| Compound | Symmetry | System | Method | Remark | Result | experiment |
|---|---|---|---|---|---|---|
| monoclinic NbW2MoSi8 | #10 | +0.5% biaxial strain in the (010) plane | DFT-LDA | - | atomic volume 13.5 A^3/atom | - |
| trigonal CdHgSTe | #156 | +2% biaxial strain in the (0001) plane | GGA-PBEsol | - | atomic volume 30.4 A^3/atom | - |
| 1T-HfSe2 | - | +3% biaxial strain in the (0001) plane, other dimensions held | DFT-LDA | - | strain energy 19.57 meV atom⁻¹; mean in-plane stress (negative in compression) 4.221 GPa | - |
| Pb4FeRuTa2O12 | I4/mmm | -1% uniaxial strain along [100] | GGA-PBEsol | - | magnetization M 0.30 μ_B/atom | - |
| Ca2TiMnO6 | Fm-3m | - | GGA-PBEsol | not the ground state | incompressibility 196 GPa | - |
| orthorhombic CaCO3 | #40 | at 5 GPa | GGA-PBE | - | theoretical band-gap energy 4.41 eV | - |
| Ba3ICl5 | - | two-dimensional (2D) nanosheet, on the lattice of Pb3ICl5 | HSE06@PBE | - | theoretical band-gap energy 5.31 eV | - |
| trigonal Mo2Se3Te | #156 | - | HSE | - | theoretical band-gap energy 1.00 eV | Mo2Se3Te (alloy, P63/mmc): optical gap 1.42 eV (1 layer, photoluminescence peak) |
| HgPNI2 | Amm2 | - | DFT-LDA | - | theoretical Eg^dir 1.111 eV | - |
| Mg3Zn3Ga4N8 | C2 | - | GGA-PBE | - | theoretical Eg^dir 1.124 eV | - |
| hexagonal CaZn5 | #191 | - | PET-OMAD-S (machine-learned potential) | - | formation energy per atom -0.25 eV/atom | formation enthalpy -138.1 kJ/mol (ξ) |
| MgGePb2N4 | Aem2 | - | GGA-PBEsol | - | volumetric mass density 7.725 g/cm3; mean nearest-neighbour distance 2.010 angstrom; cell parameter a 7.080 angstrom; unit-cell edge length b 7.411 angstrom; c-axis lattice parameter 9.297 angstrom | - |